First-principles data

hexagonal NbS2 in No. 194 by optB86b-vdW (remark: doubtful: it includes the strain energy of another functional's geometry) => formation enthalpy -1.19 eV/atom; vs experiment: NbS2 (phase not stated): formation enthalpy = -356 kJ/mol, or -1.23 eV/atom (298.15 K)
monoclinic Al4SSe3Te2 in No. 8 by HSE06 hybrid DFT => calculated electronic band gap 3.34 eV
cubic Hf6PdPt in No. 200 by HSE06 hybrid DFT => calculated electronic band gap 0.00 eV
hexagonal OTi in No. 189 by PBEsol+DMFT => largest lasting magnetic moment of any d shell in the paramagnetic regime 0.016 μ_B, largest instantaneous d-shell magnetic moment 1.475 μ_B, mass enhancement factor 1.220
La2ZnCdSi2 in Pc, 2 + 2 superlattice by r2SCAN meta-GGA => volumetric mass density 5.939 g/cm³, mean nearest-neighbour distance 2.727 angstrom, unit-cell edge length a 6.167 angstrom, b 6.164 angstrom, lattice parameter c 8.125 angstrom, β angle of the conventional unit cell 112.1 degrees
Ca2MgBeSb2H2 in P3m1, 1 + 1 superlattice by DFT (PBEsol) => ε_s 19.8
tetragonal AgCu2I4 in No. 111 by HSE06 hybrid DFT => calculated electronic band gap 0.00 eV
BaCaMg4Sb4 in Cmmm, 1 + 1 superlattice by HSE06 hybrid DFT => calculated electronic band gap 0.63 eV
monoclinic CsGaKPb2Tl in No. 6, 2 + 2 superlattice by r2SCAN meta-GGA => V/N 37.7 Å^3/atom
orthorhombic FeLaSn2Ta in No. 67, 1 + 1 superlattice by PBEsol+DMFT => calculated electronic band gap 0.00 eV
C11b Ni2Ta by SevenNet-l3i5 (machine-learned potential) => V/N 13.2 Å^3/atom; vs experiment: volume = 13.11 Å³/atom (diffraction)
cubic Ru2SiV in No. 225 by MS2 (remark: not the ground state; doubtful: it includes the strain energy of another functional's geometry) => formation enthalpy -0.60 eV/atom
tetragonal La2Si2TiZr in No. 115 by rSCAN => calculated electronic band gap 0.00 eV
cubic Cr4NbTa in No. 216 by revTPSS => DOS near E_F (about ±0.4 eV) 1.068 states/eV per atom
trigonal AsBiPb2Rb2 in No. 156 by LAK => V/N 41.6 Å^3/atom
A15 AuV3 by DFT (PBEsol) => DOS near E_F (about ±0.4 eV) 1.397 states/eV per atom
Mg2ZnCdSSe3 in Cm, 1 + 1 superlattice by HSE06 hybrid DFT => volumetric mass density 4.086 g/cm³, mean nearest-neighbour distance 2.486 angstrom, unit-cell edge length a 15.21 angstrom, b 4.154 angstrom, lattice parameter c 7.210 angstrom, β angle of the conventional unit cell 117.9 degrees
tetragonal BaGe2PtSn in No. 107 by DFT (PBEsol) => bulk modulus B 82 GPa
L21 Co2GaNb by DFT (PBEsol) => magnetic moment 0.50 Bohr magnetons per atom; vs experiment: saturation moment per atom = 0.3475 μB
RbAlS2 in Ama2 by HSE06+BSE => n_BSE(589 nm) 1.987
monoclinic Al4OsRu in No. 14, 2 + 2 superlattice by DFT (PBEsol) => Hill-averaged shear modulus G_H 87.78 GPa, Hill-averaged Young's modulus 227.0 GPa, Hill-averaged Poisson ratio 0.293, longitudinal sound velocity v_l (polycrystalline) 6.132 km s⁻¹, polycrystalline transverse sound velocity 3.319 km s⁻¹, θ_D from the mean sound velocity 459.0 K
Ti6NbMoCu4 in Pmmm, 1 + 1 superlattice by r2SCAN meta-GGA => V/N 15.1 Å^3/atom
GaSe, two-dimensional (2D) nanosheet, two layers, parallel, Se over a deeper Se by DFT-LDA => interlayer binding energy of the bilayer 0.142 J m-2
TaNbB4 in P6/mmm, 1 + 1 superlattice by DFT (PBEsol) => bulk modulus B 310 GPa